Simulation summary

Within DFT (PBEsol), antifluorite Na2Te (uniaxially strained by +0.8% along [110]) is found to have a polycrystalline P-wave velocity of 3.442 km/s, an aggregate shear-wave velocity V_S of 1.962 km/s and an elastic Debye temperature θ_D of 205.0 K. ZnTe ((001)-plane biaxial strain: +1.6%, cell clamped out of plane) was studied in PBE+D3(BJ), where its energy relative to the unstrained structure equals 4.759 meV per atom and its average in-plane stress (tensile positive) equals 1.605 GPa. Within DFT-LDA, antifluorite Rb2S (at 2 gigapascals) (remark: without LO-TO splitting) is found to have a highest optical phonon frequency at Γ of 188 cm-1. VWCN (space group R3m) was studied in PET-MAD-S 1.6 (machine-learned potential), where its shear modulus (VRH average) equals 118.2 GPa, its E_VRH equals 310.0 GPa, its elastic modulus C11 equals 432.2 GPa, its elastic modulus C12 equals 208.7 GPa, its elastic modulus C13 equals 188.3 GPa and its elastic modulus C33 equals 432.2 GPa. CuAu-ordered InGaP2 (space group P-4m2) (-2% biaxial strain in the (001) plane) was studied in DFT-LDA, where its directionally averaged hole effective mass (harmonic mean) equals 0.167 m_0, its energy relative to the unstrained structure equals 6.753 meV per atom and its average in-plane stress (tensile positive) equals -2.486 GPa. 3C-SiC (uniaxially strained by -1.2% along [110]) was studied in GFN1-xTB (tight binding), where its directionally averaged hole effective mass (harmonic mean) equals 0.738 m_0, its energy relative to the unstrained structure equals 1.802 meV per atom and its longitudinal stress in uniaxial tension (+) or compression (−) equals -4.306 GPa. Experiment gives unstrained SiC (3C, F-43m) a hole mass of 0.45 m_e. Within DFT (PBEsol), Ga2PAs (space group R-3m) is found to have a density of 5.805 g/cc, a mean NN distance of 2.568 angstrom, a cell parameter a of 3.637 angstrom, a c of 18.38 angstrom and an average Ga-site bond length (6 nearest neighbors) of 2.601 angstrom. Within DFT (PBE), alpha-Zr (space group P63/mmc) is found to have a volume per atom of 23.7 Å^3/atom. When it is measured, the volume is 23.28 Å³/atom (diffraction). RuO2 (space group P42/mnm) (uniaxially strained by +2.25% along [110]) was studied in DFT (PBEsol), where its volume per atom equals 10.4 Å^3/atom. As measured, unstrained RuO2 (P42/mnm) has a volume of 10.46 Å³/atom (diffraction). Within DFT-LDA, YGaN2 (space group P3m1) ((11-20) plane strained biaxially by -2.25%) is found to have an energy relative to the unstrained structure of 8.374 meV per atom and an average in-plane stress (tensile positive) of -3.890 GPa. Within DFT-LDA, ScAgSe2 (space group P-3m1) ((0001) plane strained biaxially by +1.5%) is found to have a computed band-gap energy of 0.47 eV. Within DFT (PBEsol), Zr3TiN4 (space group Pm-3m) is found to have a ΔE_f of -1.88 eV per atom. Within r2SCAN meta-GGA, ScInN2 (space group P4/mmm) (shear strain of +5.4% between the [001] and [110] directions) is found to have a computed band-gap energy of 0.92 eV. Within PET-MAD-S 1.6 (machine-learned potential), RuCu2Al (space group P-3m1) is found to have a lowest ω_opt(Γ) (< 0 if imaginary) of 94.21 cm-1. B2 PdCu (space group Pm-3m) ((001) plane strained biaxially by +1.2%) was studied in DFT (PBEsol), where its lowest ω_opt(Γ) (< 0 if imaginary) equals 215.0 cm-1, its basal-plane ρ_e-ph at room temperature equals 4.634 μΩ cm, its c-axis resistivity due to electron-phonon scattering at room temperature equals 4.454 μΩ cm, its electron-phonon mass enhancement parameter λ equals 0.116 and its electron MFP at room temperature equals 27.10 nm. In experiments on unstrained PdCu (Pm-3m), the resistivity is 5.48 μΩ cm (polycrystal, 295 K, resistometry). Within PET-OMAD-S (machine-learned potential), HgZnSeTe (space group R3m) is found to have a ΔE_f of -0.29 eV per atom. Within DFT (PBEsol), W2GeSi (space group P-6m2) (remark: without LO-TO splitting) is found to have a highest optical phonon frequency at Γ of 437 cm-1. RuAgCu2 (space group P3m1) was studied in SevenNet-0 (machine-learned potential), where its bulk modulus K equals 118 GPa. Within DFT (PBEsol), NbTiMo2 (space group Fm-3m) is found to have a bulk modulus K of 209 GPa. Within PET-OMat-S (machine-learned potential), TiWAlC (space group P63mc) is found to have a lowest ω_opt(Γ) (< 0 if imaginary) of 65.25 cm-1. Within r2SCAN meta-GGA, AlB2-type TiB2 (space group P6/mmm) (+2.4% uniaxial strain along [1-100]) is found to have an electrical resistivity at 300 K of 7.4 μΩ cm. When unstrained TiB2 (P6/mmm) is measured, the resistivity is 7 μΩ cm. B2 YAu (space group Pm-3m) was studied in DFT (PBEsol), where its density of states N(E) averaged over approximately E_F ± 0.2 eV equals 0.604 states/eV per atom, its mean Fermi velocity ⟨v_F⟩ equals 6.065 10⁵ m/s, its shear modulus (VRH average) equals 34.27 GPa, its E_VRH equals 91.94 GPa, its elastic modulus C11 equals 135.8 GPa and its elastic modulus C12 equals 76.91 GPa. Within DFT (PBEsol), cubic SrCl2 ((001) plane strained biaxially by +1%) is found to have a volume per atom of 27.8 Å^3/atom. Measurements on unstrained SrCl2 (Fm-3m) find a volume of 28.23 Å³/atom (diffraction). Al6PN5 (space group P31m) was studied in PET-OMAD-S (machine-learned potential), where its volume per atom equals 11.7 Å^3/atom. LaAu (space group Cmcm) was studied in DFT (PBEsol), where its density equals 10.48 g/cc, its mean NN distance equals 3.107 angstrom, its cell parameter a equals 3.925 angstrom, its cell parameter along the b axis equals 11.39 angstrom, its c equals 4.762 angstrom and its average Au-site bond length (2 nearest neighbors) equals 3.074 angstrom. As measured, LaAu (Cmcm) has a = 3.95, b = 11.2, c = 4.78 Å (on the paper's own axes). Within DFT (PBEsol), CuRu3 (space group P4/mmm) is found to have a ΔE_f of 0.24 eV per atom. NaInO2 (space group R-3m) was studied in HSE06@PBE, where its computed band-gap energy equals 3.52 eV. When it is measured, the band gap is 3.9 eV (powder). beta-LiAl (space group Fd-3m) ((001) plane strained biaxially by +2%) was studied in r2SCAN meta-GGA, where its c-axis resistivity–mean free path product equals 76.82 10⁻¹⁶ Ω m², its energy relative to the unstrained structure equals 2.867 meV per atom and its average in-plane stress (tensile positive) equals 1.428 GPa. C (space group Fd-3m) (at 9 GPa) was studied in PET-OMAD-S (machine-learned potential), where its volume per atom equals 5.5 Å^3/atom. In experiments on C (Fd-3m) at ambient pressure, the volume is 5.67 Å³/atom (303 K, diffraction). Within r2SCAN+D3(BJ), GeSSe (space group P3m1) (remark: doubtful) is found to have a directionally averaged hole effective mass (harmonic mean) of 0.513 m_0. Within DFT (PBEsol), TaPd2 (space group Immm) is found to have a density of states N(E) averaged over approximately E_F ± 0.2 eV of 0.589 states/eV per atom, a mean Fermi velocity ⟨v_F⟩ of 5.238 10⁵ m/s, a shear modulus (VRH average) of 86.94 GPa, an E_VRH of 232.0 GPa, a Poisson's ratio ν_H in the Hill approximation of 0.335 and a polycrystalline P-wave velocity of 4.948 km/s. α-Ga (shear strain of +5.4% between the [010] and [001] directions) was studied in r2SCAN meta-GGA, where its density of states N(E) averaged over approximately E_F ± 0.2 eV equals 0.176 states/eV per atom, its mean Fermi velocity ⟨v_F⟩ equals 8.386 10⁵ m/s, its Drude ħω_p (rms average over x, y and z) equals 5.569 eV, its direction-averaged ρλ equals 20.22 10⁻¹⁶ Ω m², its energy relative to the unstrained structure equals 8.468 meV per atom and its shear component of the stress tensor equals 2.618 GPa.